Cd2(SeO3)F2 (Pnma): calculated and measured properties

### Volume
| source | value | notes |
|---|---|---|
| expt. | 14.76 Å³/atom | 153 K, diffraction |
| r2SCAN | 15.01 Å³/atom | calculated |